First-principles data

Compound; Symmetry; Case; experimental value; Theory; Remark; Formation energy per atom [eV/atom]
GaB₂AsSb₂; No. 44; -; -; PBE; doubtful: it includes the strain energy of another functional's geometry; 0.18
CuCr₂O₃; No. 12; -; -; PBEsol; -; -1.22
Na₂LiTe₃; No. 63; -; -; r2SCAN; doubtful: it includes the strain energy of another functional's geometry; -0.84
NaCu₃O₂; No. 166; -; -; WC; -; -0.61
Sr₂RuSnO₆; No. 124; -; -; PBE; -; -2.09
BaSrTbTaO₆; No. 216; -; -; SevenNet-l3i5 (machine-learned potential); -; -3.13
WMoO₆; No. 63; Cmcm order with 100% unlike pairs; -; PBEsol; doubtful: it includes the strain energy of another functional's geometry; -2.07
ZrSiGe2; P-4m2; -; -; PBEsol; -; 0.31
PbCr2GeO6; P4mm; -; -; LDA; doubtful: it includes the strain energy of another functional's geometry; -1.73
rock salt ScN; No. 225; -; formation enthalpy = -1.474 eV/atom (single crystal, 298 K); MS2; -; -2.06
Ca₃BN₂Br₃; No. 155; -; -; PET-MAD-S 1.6 (machine-learned potential); -; -1.93
K₂Al₃Ga₃; No. 160; -; -; PW91; -; 0.25
TaNbC₂; No. 174; -; -; PBE; -; -0.14
SrLaFe₂O₅; No. 26; -; -; PBE+U; -; -2.58
C2Si3; R3m; -; -; PET-OMat-S (machine-learned potential); -; -0.03
AlBN₂; No. 12; -; -; r2SCAN; doubtful: it includes the strain energy of another functional's geometry; -0.94
Hf₃TaFe₈; No. 156; -; -; PBE; -; -0.29
TmPr₄Fe₁₀As₁₀; No. 87; -; -; PBE; -; -0.62
CuTe; No. 194; -; CuTe (Pmmn): formation enthalpy = -23.19 kJ/mol (powder, 298 K, high-speed emf); LDA; -; 0.02
Sc₂HfNbAg₄; No. 25; -; -; PET-OMat-S (machine-learned potential); -; 0.01
In3AlP3Sb; Amm2; -; -; PBE; -; -0.01
SiO2; P6222; -; SiO2 (phase not stated): formation enthalpy = -910.7 kJ/mol (298 K); PBE+D3(BJ); doubtful: it includes the strain energy of another functional's geometry; -2.82
TiGeSi; No. 22; -; -; SevenNet-l3i5 (machine-learned potential); -; -0.49
Mn₂OF₅; No. 7; -; -; PBE+U; -; -2.44